First-principles data

tetragonal TaO₂F (P4/mmm, No. 123), uniaxially strained by -3.6% along [001] by PBE -> lowest Γ-point phonon frequency excluding acoustic modes (imaginary reported as negative) -121.0 cm⁻¹
trigonal GaInSbAs (P3m1, No. 156) by rSCAN -> N(E) within ~0.2 eV of EF 0.085 states/eV per atom
hexagonal AlBaBO₃F₂ (P6̄2c, No. 190), uniaxially strained by +1.5% along [0001] by PET-OMAD-S+D3(BJ) (machine-learned potential) -> cell volume per atom 11.8 Å^3/atom [experiment: unstrained AlBaBO3F2 (P63/m): volume = 12.12 Å³/atom (diffraction)]
tetragonal InSc₂N₃ (I4/mmm, No. 139), ε_biax = -1% in the (001) plane by PET-MAD-S 1.6 (machine-learned potential) -> cell volume per atom 11.6 Å^3/atom
rhombohedral Li₂SbNbO₆ (R3, No. 146) by PBE -> ρ_calc 5.016 g/cm3, mean nearest-neighbor separation 1.977 angstrom, lattice parameter a 5.188 angstrom, c-axis lattice parameter 13.83 angstrom, average of the 6 shortest interatomic distances from the Sb site 2.012 angstrom
η-Hf₃N₂ (R3̄m, No. 166) by SevenNet-l3i5 (machine-learned potential) -> cell volume per atom 14.0 Å^3/atom
hexagonal TiSiC₂ (P6₃mc, No. 186), ε_biax = +1% in the (0001) plane by HSE06 -> computed lowest direct band-gap energy E_dir 1.890 eV
alpha-GeTe by GW (G₀W₀@PBE) -> computed lowest direct band-gap energy E_dir 1.007 eV
2H-SiC (P6₃mc, No. 186), ε_biax = +1.5% in the (0001) plane by Vashishta (force field) (remark: without LO-TO splitting) -> highest-frequency Γ mode without LO–TO splitting 993 cm⁻¹ [experiment: unstrained SiC (3-layer polytype, F-43m): highest zone-centre phonon = 795 cm⁻¹ (Raman)]
orthorhombic Co₆SrSi₆ (Ibam, No. 72) by PBE -> lattice parameter a 7.481 angstrom, lattice constant b 7.760 angstrom, c-axis lattice parameter 11.64 angstrom
tetragonal Ni₂HfSi₂ (I4/mmm, No. 139) by LDA (VWN) -> N(E) within ~0.2 eV of EF 0.518 states/eV per atom
tetragonal NiMnBr₄ (P4/nbm, No. 125) by PBEsol -> ΔEf -0.42 eV atom⁻¹
hexagonal BN (P6̄m2, No. 187), ε_biax = +4.5% in the (0001) plane by rev-vdW-DF2 (remark: doubtful) -> directional harmonic mean hole mass ⟨1/mh*⟩⁻¹ 0.995 m_e
3R-GaAgO₂ by PET-OMat-S+D3(BJ) (machine-learned potential) -> cell volume per atom 12.2 Å^3/atom [experiment: GaAgO2 (Pna21): volume = 13.59 Å³/atom (293 K, diffraction)]
rhombohedral HfSiC₂ (R3m, No. 160), uniaxially strained by +1.5% along [11̄00] by PBEsol (remark: doubtful) -> CBM effective mass 0.47 m_e
alpha-W₂C (P3̄m1, No. 164), ε_biax = -1.6% in the (0001) plane by MACE-MPA-0 (machine-learned potential) -> E(ε) − E(0) 8.168 meV per atom, avg. in-plane stress (+ = tension) -6.498 GPa
orthorhombic AlLaO₃ (Imma, No. 74) by PBEsol -> ΔEf -3.41 eV atom⁻¹ [experiment: AlLaO3 (perovskite, R-3c): formation enthalpy = -3.7345 eV/atom (298 K)]
cubic TiZr₃C₄ (Pm3̄m, No. 221) by optB88-vdW (remark: doubtful: it includes the strain energy of another functional's geometry) -> ΔEf -0.99 eV atom⁻¹
rhombohedral SnZrPb₂O₆ (R3m, No. 160) by LDA -> CBM effective mass 0.34 m_e
orthorhombic TiZrBa₂O₆ (Amm2, No. 38), ε_biax = +1.5% in the (001) plane by PBEsol -> CBM effective mass 0.72 m_e
monoclinic Ga₇NiBi₄O₁₈ (P2, No. 3) by PBE+U -> cell volume per atom 13.5 Å^3/atom
tetragonal Sn₅PbBa₄O₁₅ (P4/mmm, No. 123) by PBEsol (remark: doubtful: it includes the strain energy of another functional's geometry) -> ΔEf -2.16 eV atom⁻¹
trigonal TiLa₂Ca (P3̄m1, No. 164) by optB88-vdW (remark: without LO-TO splitting) -> highest-frequency Γ mode without LO–TO splitting 170 cm⁻¹
defect chalcopyrite Ga₂HgSe₄ (I4̄, No. 82), uniaxially strained by +1.5% along [001] by LDA -> directional harmonic mean hole mass ⟨1/mh*⟩⁻¹ 0.199 m_e